Calculated properties

Calculations on CaAl2Si2-type Mg$_{2}$BaAs$_{2}$ with DFT (LDA) yield a cell volume per atom of 25.7 Å3/atom.

With PET-OMAD-S+D3(BJ) (machine-learned potential), we obtain for GaAlP2 (P3m1) a cell volume per atom of 19.8 Å3/atom.

Experimentally, TlO4Cl (F-43m) has a volume of 18.36 Å³/atom (diffraction). With DFT-r2SCAN, we obtain for TlO4Cl (F-43m) a cell volume per atom of 17.9 Å3/atom.

Calculations on V$_{2}$TaN$_{3}$ (P$\bar{6}$m2) with DFT-r2SCAN yield a cell volume per atom of 9.3 Å3/atom.

Experiment gives TaN (P-62m) a volume of 11.34 Å³/atom (diffraction). With DFT-r2SCAN, we obtain for ε-tantalum mononitride (P$\bar{6}$2m) a cell volume per atom of 11.4 Å3/atom.

With DFT (LDA), we obtain for ordered YAs$_{0.25}$P$_{0.75}$ (Pm$\bar{3}$m) a cell volume per atom of 21.9 Å3/atom.

When MgNaAs (P4/nmm) is measured, the volume is 23.26 Å³/atom (diffraction). With DFT-PBEsol, we obtain for MgNaAs (P4/nmm) a cell volume per atom of 22.8 Å3/atom.

Experiment gives GaN (P63mc) at ambient pressure a volume of 11.52 Å³/atom (diffraction). Calculations on GaN (gallium(III) nitride) (at 4 GPa) with DFT (LDA) yield a cell volume per atom of 11.0 Å3/atom.

With DFT-PBEsol, we obtain for ordered K$_{0.25}$Na$_{0.75}$F (Pm$\bar{3}$m) a cell volume per atom of 14.5 Å3/atom.

Experiment gives HgF2 (Fm-3m) a volume of 14.17 Å³/atom (diffraction). Calculations on HgF$_{2}$ (mercury(II) fluoride) (Fm$\bar{3}$m) with DFT (LDA) yield a cell volume per atom of 13.2 Å3/atom.

As measured, unstrained AlAs (F-43m) has a volume of 22.67 Å³/atom (diffraction). With GFN1-xTB (tight binding), we obtain for AlAs (aluminum arsenide) (-2% biaxial strain in the (111) plane) a cell volume per atom of 21.1 Å3/atom.

With DFT-PBE, we obtain for PdLi$_{2}$H$_{2}$ (I4/mmm) a cell volume per atom of 10.0 Å3/atom.

Experiment gives ZnF2 (P42/mnm) a volume of 11.55 Å³/atom (diffraction). Calculations on tetragonal zinc difluoride with DFT-PBEsol yield a cell volume per atom of 11.6 Å3/atom.

With r²SCAN+D3(BJ)-ATM, we obtain for D022 VAl3 (I4/mmm) a cell volume per atom of 14.3 Å3/atom.

Measurements on unstrained TaC (Fm-3m) find a volume of 11.04 Å³/atom (diffraction). Calculations on rocksalt tantalum monocarbide (Fm$\bar{3}$m) (+1% biaxial strain in the (001) plane) with SevenNet-l3i5 (machine-learned potential) yield a cell volume per atom of 11.4 Å3/atom.

When TiO (Fm-3m) is measured, the volume is 9.89 Å³/atom (diffraction). Calculations on TiO (titanium monoxide) (P6$_{3}$/mmc) with PET-OMAD-S (machine-learned potential) yield a cell volume per atom of 9.3 Å3/atom.

With DFT-PBEsol, we obtain for tetragonal strontium tungstate a cell volume per atom of 14.5 Å3/atom.

When Ag (Fm-3m) is measured, the volume is 16.87 Å³/atom (diffraction). Calculations on Ag (Fm-3m) with DFT-r2SCAN yield a cell volume per atom of 17.4 Å3/atom.

In the lab, TaNi3 (I4/mmm) shows a volume of 12.26 Å³/atom (diffraction). Calculations on D022 TaNi3 (I4/mmm) with DFT-PBEsol yield a cell volume per atom of 11.9 Å3/atom.

With DFT-PBEsol, we obtain for ordered Mg$_{2}$Sn$_{0.5}$Si$_{0.5}$ (P4/mmm) a cell volume per atom of 23.2 Å3/atom.

With DFT-PBEsol, we obtain for ordered Zr$_{0.75}$Hf$_{0.25}$ (Pm$\bar{3}$m) a cell volume per atom of 22.1 Å3/atom.

Calculations on 2H-MoSSe (P63mc) (+2% biaxial strain in the (0001) plane) with GFN1-xTB (tight binding) (remark: doubtful: it relaxed to a cell whose proportions differ from the given one's by over 8%) yield a cell volume per atom of 19.6 Å3/atom.

Calculations on GaSb (gallium antimonide) with TPSS yield a cell volume per atom of 29.4 Å3/atom.

In experiments on InY (Pm-3m), the volume is 27.65 Å³/atom (diffraction). Calculations on B2 InY (Pm$\bar{3}$m) with DFT-PBEsol yield a cell volume per atom of 25.4 Å3/atom.

Calculations on wurtzite magnesium selenide with MS2 yield a cell volume per atom of 26.2 Å3/atom.

Calculations on ScInAl2N4 (P4mm) with DFT-PBEsol yield a cell volume per atom of 10.3 Å3/atom.

Experimentally, Li2Te (Fm-3m) at ambient pressure has a volume of 22.93 Å³/atom (diffraction). With DFT-PBEsol, we obtain for antifluorite lithium telluride (at 1.5 GPa) a cell volume per atom of 21.3 Å3/atom.

Calculations on ordered Sc$_{0.5}$In$_{0.5}$N (P$\bar{4}$m2) (+1.2% uniaxial strain along [001]) with DFT-PBE yield a cell volume per atom of 15.4 Å3/atom.

In the lab, BaS (Fm-3m) at ambient pressure shows a volume of 32.58 Å³/atom (diffraction). Calculations on NaCl-type barium sulphide (at 2 GPa) with DFT-PBE yield a cell volume per atom of 31.8 Å3/atom.

Calculations on InPdAu$_{2}$ (P3m1) with PET-OMAD-S (machine-learned potential) yield a cell volume per atom of 17.6 Å3/atom.

Calculations on CsCl-type AlIr with DFT-PBEsol yield a cell volume per atom of 13.4 Å3/atom.

With MACE-MPA-0+D3(BJ) (machine-learned potential), we obtain for GaBPSb (P3m1) a cell volume per atom of 19.3 Å3/atom.